Calculated properties

TiTaNiCu2 (space group P4/nmm) (-3.6% biaxial strain in the (110) plane) was studied in DFT (r2SCAN), where its lattice constant a equals 3.119 Å, its c-axis length equals 13.45 Å, its density equals 10.54 g/cm³, its average distance from each atom to its closest neighbor equals 2.455 Å, its distance from nickel to the closest atom in its first coordination shell equals 2.410 Å and its maximum first-shell bond length around nickel equals 2.639 Å.

intermetallic PdPt5 (space group No. 12) (-1.5% [010] uniaxial strain) was studied in DFT (r2SCAN), where its lattice constant a equals 12.22 Å, its b-axis length equals 2.738 Å, its c-axis length equals 5.594 Å, its density equals 19.71 g/cm³, its average distance from each atom to its closest neighbor equals 2.738 Å and its distance from platinum to the closest atom in its first coordination shell equals 2.738 Å.

intermetallic TaRu8 (space group No. 139) was studied in DFT (r2SCAN), where its lattice constant a equals 8.154 Å, its c-axis length equals 3.815 Å, its density equals 12.96 g/cm³, its average distance from each atom to its closest neighbor equals 2.645 Å, its distance from tantalum to the closest atom in its first coordination shell equals 2.752 Å and its maximum first-shell bond length around tantalum equals 2.756 Å.

RuCl2F6 (space group No. 148) was studied in r²SCAN+D3(BJ) (remark: doubtful), where its lattice constant a equals 7.393 Å, its c-axis length equals 9.124 Å and its average distance from the Ru site to its 6 nearest neighbors equals 1.859 Å.

Within r²SCAN+D3(BJ), the hafnium tin platinum selenide HfSnPtSe6 (space group No. 146) (under 1 GPa) is found to have a lattice constant a of 6.444 Å, a c-axis length of 18.00 Å, a density of 7.435 g/cm³ and an average distance from each atom to its closest neighbor of 2.562 Å.

Within r²SCAN+D3(BJ), C6H6BrN (space group P21/m) (at 1.5 GPa) is found to have a lattice constant a of 5.948 Å, a b-axis length of 6.129 Å, a c-axis length of 7.614 Å, a density of 2.060 g/cm³, an average distance from each atom to its closest neighbor of 1.199 Å and a distance from nitrogen to the closest atom in its first coordination shell of 1.307 Å. Measurements on C6H6BrN (P21/m) find a = 6.189, b = 6.614, c = 7.835 Å (single crystal, 120 K, single-crystal X-ray diffraction, on the paper's own axes).

Within DFT (PBEsol), intermetallic Fe2Pd2Ni3 (space group No. 12) is found to have a lattice constant a of 8.193 Å, a b-axis length of 3.597 Å, a c-axis length of 5.753 Å, a density of 9.906 g/cm³, an average distance from each atom to its closest neighbor of 2.512 Å and a β (conventional cell) of 98.09 deg.

Within DFT (r2SCAN), intermetallic TaWMo3 (space group No. 8) (under biaxial strain of -3.6% in the (001) plane) is found to have a lattice constant a of 12.64 Å, a b-axis length of 4.332 Å, a c-axis length of 2.893 Å, a density of 13.81 g/cm³, an average distance from each atom to its closest neighbor of 2.647 Å and a distance from tantalum to the closest atom in its first coordination shell of 2.679 Å.